Within MS2, Tm2S3 (space group Ia-3) is found to have a lattice constant a of 12.449 Å. Measurements on it find a = 12.449 Å (θ, Mn2O3 type).
Within r2SCAN+U, Sm-211 (BaSm<sub>2</sub>CuO<sub>5</sub>) (remark: 4f moments left out) is found to have a spin moment of Cu of 0.65 μB.
palladosilicide (palladium silicide) was studied in vdW-DF2, where its net magnetic moment equals 0.0 μB/atom.
Within rVV10, Ge3 Nb5 (space group I4/mcm) is found to have a volume of 17 Å³/atom.
Within BLYP, β-lithium gallate is found to have an electronic permittivity of 3.28. Measurements on it find an electronic permittivity of 2.931 (along b, ellipsometry).
Within DFT (PBEsol), Bi6Cu3S10I (space group Pnma) is found to have a lattice constant a of 17.258 Å, a lattice constant b of 3.962 Å and a lattice constant c of 27.086 Å. Experiment gives it a = 17.476, b = 4.008, c = 27.391 Å (296 K, diffraction, on the paper's own axes).
ordered chalcopyrite zinc tin phosphide was studied in HSE06+D3, where its static dielectric constant equals 12. In the lab, it shows a static permittivity of 10 (chalcopyrite, 300 K).
alpha-gallium fluoride was studied in DFT (PBEsol), where its computed band gap equals 5.0 eV. Experimentally, it has a band gap of 9.6 eV (rhombohedral).